Simulation summary

LDA predicts that Zn substituting for Li in Li2SiO3 (space group Cmc21) (1 in 12) has a calculated largest spacing between adjacent energy levels near the Fermi level of 4.306 eV and a calculated energy separation between the highest filled and lowest empty states of 0.000 eV.
r2SCAN predicts that N substituting for C in Nb2InC MAX phase (space group P63/mmc) (1 in 8) has a N(E) within ~0.4 eV of E_F of 0.439 states/eV per atom.
LDA gives lautite (CuAsS) (remark: doubtful: it includes the strain energy of another functional's geometry) a ΔE_f of -0.25 eV atom⁻¹. Measurements on CuAsS (Pnma) find a formation enthalpy of -64.3 kJ/mol (at 298 K, by electromotive force measurements).
WC predicts that ordered Ga₀.₂₅Al₀.₇₅Sb₀.₇₅As₀.₂₅ (space group Pm) (remark: doubtful: it includes the strain energy of another functional's geometry) has a ΔE_f of -0.18 eV atom⁻¹.
PBEsol gives a neutral silicon-on-nickel antisite in CoNiSi₄ (space group R3̄m) (24-atom cell) an avg. 1NN radial relaxation around the defect (+ outward, − inward) of 0.094 Å and a largest displacement of a host atom of 0.096 Å.
LDA predicts that body-centered tetragonal In has a N(E) within ~0.4 eV of E_F of 0.405 states/eV per atom.
PBEsol gives the (101̄0) surface of WMo₂ (space group P3̄m1) (7.7 Å film) a vacuum work function of 4.27 eV.
PET-OMat-S (machine-learned potential) gives the (010) surface of LiBeBO₃ (space group P1̄) (7.9 Å film) a surface energy γ of 1.21 J/m².
rev-vdW-DF2 predicts that a sheet of ε-MoO₃ (2 layers) has a m_h* (harmonic average over directions) of 1.194 m_e.
PET-OMat-S (machine-learned potential) gives Y₃TlZnAs₃P (space group R3m) a bulk modulus of 37 GPa.
PBE predicts that Al substituting for Si in Co2ZrSi2 (space group I4/mmm) (1 in 10) has a N(E) within ~0.4 eV of E_F of 0.562 states/eV per atom.
r2SCAN gives carbon substituting for nitrogen (site 4 of 4) in Sn₃N₄ (space group P31c) (1 in 16) a substitutional energy of 2.71 eV.
PBEsol gives MoSiC₂ (space group P6₃mc) a lattice constant a of 3.092 Å, a cell length c of 11.11 Å, a density ρ of 5.348 g/cc, an average distance from each atom to its closest neighbor of 1.926 Å and a closest atom–atom distance of 1.875 Å.
LDA predicts that a sheet of ordered W₀.₅Mo₀.₅S₂ (space group Pmma) (1 layer) has an E_vac − E_VBM of 6.06 eV.
LDA gives rutile-type ZrO2 (space group P42/mnm) a calculated direct band gap of 3.494 eV. When ZrO2 (monoclinic, P21/c) is measured, the smallest direct gap is 5.3 eV (electron energy loss spectroscopy).
LDA gives the (11-20) surface of Hg3Zn2Se2Te3 (space group R3m) (6.7 Å film) (remark: doubtful: it includes the strain energy of another functional's geometry) a surface energy γ of 0.38 J/m².